First-principles data

Crystal; Space group; experiment; Theory; Electronic band gap at the r2SCAN level without SOC [eV]
monoclinic C3H7BaN3O3S3; #14; -; r2SCAN meta-GGA; 2.89
YTiSbO6; P312; -; r2SCAN meta-GGA; 3.40
rhombohedral sodium indium iridium sulfide (Na4InIr3S8); #166; -; r2SCAN meta-GGA; 1.40
K2BePo2; Ibam; -; r2SCAN meta-GGA; 2.29
C12H16O2; P21/c; -; r2SCAN meta-GGA; 3.76
tetragonal barium gold sulfide (BaAu2S2); #141; optical gap 2.49 eV (at an unstated temperature); r2SCAN meta-GGA; 1.84
triclinic C9H13AgBr2N4S; #2; -; r2SCAN meta-GGA; 3.26
InCl3; R-3; -; r2SCAN meta-GGA; 4.27
trigonal Tl3Sc(BO3)2; #164; -; r2SCAN meta-GGA; 2.54
tetragonal potassium thallium fluoride (KTl3F6); #87; -; r2SCAN meta-GGA; 3.68
monoclinic barium yttrium silver sulfide (Ba2YAg5S6); #12; -; r2SCAN meta-GGA; 1.63
tetragonal RbICl4; #140; -; r2SCAN meta-GGA; 2.64
C16H14N4O2; P-1; -; r2SCAN meta-GGA; 1.28
K2Te2; P-62m; -; r2SCAN meta-GGA; 0.51
tetragonal potassium barium bismuth oxide (KBa4Bi3O); #140; -; r2SCAN meta-GGA; 1.09
PtOF2; Pca21; -; r2SCAN meta-GGA; 1.03
C17H11Cl2N3Zn; P-1; -; r2SCAN meta-GGA; 1.73
triclinic C28H36N2O4S2; #2; -; r2SCAN meta-GGA; 2.21
Ag2TeI4; I4/m; -; r2SCAN meta-GGA; 1.72
NaScNb(PO4)3; R3c; -; r2SCAN meta-GGA; 3.08
orthorhombic Ga2Al2Sb2O9; #55; -; r2SCAN meta-GGA; 3.22
monoclinic C12H12N6O2; #14; -; r2SCAN meta-GGA; 3.04
trigonal barium calcium bismuth oxide (Ba3CaBi2O9); #164; -; r2SCAN meta-GGA; 0.54
rhombohedral lithium strontium phosphide (Li4SrP2); #166; -; r2SCAN meta-GGA; 1.38
rhombohedral rubidium sodium aluminum chloride (RbNaAl2Cl8); #148; -; r2SCAN meta-GGA; 6.26
triclinic C17H13NO3; #2; -; r2SCAN meta-GGA; 1.89
triclinic K4PdP2S8; #2; -; r2SCAN meta-GGA; 1.91
Cs4LaAc3S8; R-3m; -; r2SCAN meta-GGA; 2.95
Tutton salt Rb2Zn(SeO4)2·6H2O; -; -; r2SCAN meta-GGA; 4.60
Cs2LiLaF6; Fm-3m; -; r2SCAN meta-GGA; 7.40
monoclinic C5H8N4O4; #9; -; r2SCAN meta-GGA; 3.82
orthorhombic CsYZnTe2Se; #63; -; r2SCAN meta-GGA; 1.72